Calculations on Ba4Hf3O10 (space group No. 139) (-3% uniaxial strain along [001]) with PET-OMAD-S (machine-learned potential) yield a cell volume per atom of 14.9 Å3/atom.

With SevenNet-0 (machine-learned potential), we obtain for Sc4Ag2CuAl (space group R-3m) a cell volume per atom of 19.4 Å3/atom.

With DFT-PBEsol, we obtain for YLuO3 (space group No. 167) an orientationally averaged effective hole mass (harmonic average) of 0.859 mₑ.

With WC, we obtain for TiFeNiZn (space group No. 216) (on the lattice of TiFeNiAl) (remark: doubtful) a net magnetic moment μ of 0.00 μB/atom.

With PET-OMat-S (machine-learned potential), we obtain for WSi7C8 (space group No. 156) a cell volume per atom of 10.8 Å3/atom.

Calculations on MnSn2TaO8 (space group No. 44) with hybrid DFT (HSE06) (remark: doubtful) yield a calculated energy gap of 0.56 eV.

Calculations on Ga2Si2O7 (space group No. 12) with DFT (r2SCAN) yield an isotropic aggregate VS of 3.044 km s⁻¹ and a Debye characteristic temperature from elastic data of 469.7 K.

Calculations on D022 VPt3 (-1.2% biaxial strain in the (001) plane) with DFT-PBEsol yield a cell volume per atom of 14.2 Å3/atom. When unstrained VPt3 (I4/mmm) is measured, the volume is 14.58 Å³/atom (diffraction).

With GLLB-SC, we obtain for PbCdS2 (space group No. 156) (on the lattice of PbCdSe2) (remark: doubtful: a control may not isolate what it is meant to, or may not be quite as described) an orientationally averaged effective hole mass (harmonic average) of 1.010 mₑ.

Calculations on Au2Pb5 (space group R-3m) with MACE-MPA-0 (machine-learned potential) (remark: without LO-TO splitting) yield a maximum zone-center phonon frequency (no LO-TO splitting) of 88 1/cm.

Calculations on YFeIn (space group No. 12) with DFT-PBEsol yield a d_min(In–first shell) of 2.674 Å and a largest In–ligand distance in the first coordination shell of 2.707 Å.

With hybrid DFT (HSE06), we obtain for K5AgO2Se (space group No. 123) (-2% uniaxial strain along [001]) a calculated energy gap of 2.80 eV.

With AM05, we obtain for copper germanium selenide (space group No. 9) (+3.6% shear strain between [100] and [010]) (remark: doubtful: the gap is so narrow that the bands may be crossed or inverted) a calculated lowest direct band-gap energy E_dir of 0.086 eV. Experiment gives unstrained Cu2GeSe3 (Cc) a band gap of 0.81 eV (300 K, optical absorption edge).

Calculations on ZrFeC2 (space group No. 129) with DFT-PBEsol yield a bulk modulus B of 271 GPa.

With optPBE-vdW, we obtain for Ca2LaPt2PdGe3 (space group No. 38) an E_form of -0.86 eV/atom.

Calculations on K2Sc2Bi2S (space group No. 139) with rVV10 yield a calculated energy gap of 0.00 eV.

Calculations on LaMnGe (space group No. 129) (+1% uniaxial strain along [001]) with DFT (LDA) yield a strain-induced change in total energy of 0.262 meV/atom and an axial stress under uniaxial loading (tensile positive) of 0.410 GPa.

With DFT (LDA), we obtain for GaAlSb2 (space group P3m1) a cell volume per atom of 28.1 Å3/atom.

With DFT-PBEsol, we obtain for Rb2AuBi (space group No. 63) an E_form of -0.38 eV/atom.

Calculations on V2GaC MAX phase (+0.5% uniaxial strain along [1-100]) with DFT (r2SCAN) yield a lattice constant c of 12.76 Å, a calculated density of 6.453 g/cm3, a mean nearest-neighbour distance of 2.180 Å, a d_min(Ga–first shell) of 2.692 Å, a largest Ga–ligand distance in the first coordination shell of 2.928 Å and a mean lateral strain ε_lat of -0.110 %. When unstrained V2GaC (MAX phase, P63/mmc) is measured, a = 2.93, c = 12.84 Å. When unstrained V2GaC (P63/mmc) is measured, the density is 6.39 g/cm³ (theoretical density from lattice parameters).

With PET-OMat-S (machine-learned potential), we obtain for TiAgNiGa (space group F-43m) a bulk modulus B of 135 GPa.

Calculations on PtPd2Ni4 (space group No. 160) (no spin) with TM yield a DOS near EF (about ±0.4 eV) of 2.073 states/eV per atom.

Calculations on SrCa3Ir2Ag2N2 (space group No. 69) with WC yield a DOS near EF (about ±0.4 eV) of 0.382 states/eV per atom.

Calculations on InGaMgSe4 (space group R3m) with SevenNet-l3i5 (machine-learned potential) yield an elastic constant C44 of 5.90 GPa, a Poisson's ratio (Voigt–Reuss–Hill average) of 0.318, a longitudinal sound velocity vl (polycrystalline) of 2.873 km s⁻¹, an isotropic aggregate VS of 1.483 km s⁻¹ and a Debye characteristic temperature from elastic data of 163.4 K.